Computed values

Au2AsBi in I-42d / DFT-r2SCAN / mass per unit volume 11.29 g/cc / nearest-neighbor distance averaged over all atoms 2.586 Å / lattice parameter a 5.012 Å / lattice parameter c 15.87 Å / avg. NN distance at the Au site (4 neighbors) 2.688 Å
MgHgTe2 in Amm2 / DFT-HSE06 / mass per unit volume 5.773 g/cc / nearest-neighbor distance averaged over all atoms 2.809 Å / lattice parameter a 9.208 Å / cell length b 9.209 Å / lattice parameter c 13.03 Å
LaAgSbF in P4/nmm / DFT-r2SCAN / mass per unit volume 7.516 g/cc / nearest-neighbor distance averaged over all atoms 2.741 Å / lattice parameter a 4.297 Å / lattice parameter c 9.275 Å / avg. NN distance at the Sb site (4 neighbors) 2.858 Å
InAlAg2STe3 in P1 / DFT-HSE06 / mass per unit volume 5.373 g/cc / nearest-neighbor distance averaged over all atoms 2.518 Å / lattice parameter a 6.256 Å / cell length b 6.349 Å / lattice parameter c 7.405 Å / avg. NN distance at the In site (4 neighbors) 2.726 Å
SnTi3C in Pm-3m / DFT-r2SCAN / mass per unit volume 6.020 g/cc / nearest-neighbor distance averaged over all atoms 2.290 Å / lattice parameter a 4.230 Å / avg. NN distance at the Sn site (12 neighbors) 2.991 Å
Nb2ZrSi3Ge3 in C2 / DFT-r2SCAN / mass per unit volume 6.695 g/cc / nearest-neighbor distance averaged over all atoms 2.642 Å / lattice parameter a 4.967 Å / cell length b 8.538 Å / lattice parameter c 6.775 Å / cell angle beta (conventional cell) 90.01 deg
YLaAg2S4 in I-4m2 / DFT-HSE06 / mass per unit volume 4.972 g/cc / nearest-neighbor distance averaged over all atoms 2.744 Å / lattice parameter a 5.484 Å / lattice parameter c 12.70 Å / avg. NN distance at the Ag site (6 neighbors) 3.019 Å
La3Mn2O7 in I4/mmm / DFT-r2SCAN / mass per unit volume 6.685 g/cc / nearest-neighbor distance averaged over all atoms 2.142 Å / lattice parameter a 3.896 Å / lattice parameter c 20.90 Å / avg. NN distance at the Mn site (6 neighbors) 2.022 Å
ScGaCu2S4 in I-4 / DFT-r2SCAN / mass per unit volume 3.889 g/cc / nearest-neighbor distance averaged over all atoms 2.317 Å / lattice parameter a 5.360 Å / lattice parameter c 11.00 Å / avg. NN distance at the Sc site (4 neighbors) 2.458 Å
Mg2Lu2O5 in P63/mmc / DFT-r2SCAN / mass per unit volume 6.507 g/cc / nearest-neighbor distance averaged over all atoms 2.035 Å / lattice parameter a 3.501 Å / lattice parameter c 23.02 Å / average distance from the Lu site to its first coordination shell 2.198 Å
Cu2SrS4 in I4_1/a / DFT-r2SCAN / mass per unit volume 3.884 g/cc / nearest-neighbor distance averaged over all atoms 2.327 Å / avg. NN distance at the S site (2 neighbors) 2.232 Å
TiCs2I3Cl3 in Fmm2 / DFT-HSE06 / mass per unit volume 3.704 g/cc / nearest-neighbor distance averaged over all atoms 2.835 Å / lattice parameter a 11.25 Å / cell length b 11.11 Å / lattice parameter c 11.49 Å / avg. NN distance at the Ti site (3 neighbors) 2.307 Å
Co3FeSi2 in Cm, Cm order with 38% unlike pairs / DFT-PBEsol / mass per unit volume 7.634 g/cc / nearest-neighbor distance averaged over all atoms 2.317 Å / lattice parameter a 11.54 Å / cell length b 3.790 Å / lattice parameter c 6.879 Å / cell angle beta (conventional cell) 123.3 deg
In3AlO in Pm-3m / DFT-PBEsol / mass per unit volume 6.140 g/cc / nearest-neighbor distance averaged over all atoms 2.553 Å / lattice parameter a 4.714 Å / avg. NN distance at the In site (2 neighbors) 2.357 Å
ZrTe5 in Cmcm / r²SCAN+rVV10 / mass per unit volume 5.947 g/cc / nearest-neighbor distance averaged over all atoms 2.883 Å / lattice parameter a 4.010 Å / cell length b 14.77 Å / lattice parameter c 13.76 Å / avg. NN distance at the Zr site (8 neighbors) 2.976 Å [experimental value: density 6.102 g/cm³ (X-ray lattice constants), a = 3.96, b = 14.5, c = 13.78 Å (powder X-ray diffraction, on the paper's own axes)]
Bi2Si3Se9 in P63/m / HSE06+D3 / mass per unit volume 4.674 g/cc / nearest-neighbor distance averaged over all atoms 2.326 Å / lattice parameter a 8.898 Å / lattice parameter c 12.57 Å / average distance from the Se site to its first coordination shell 2.268 Å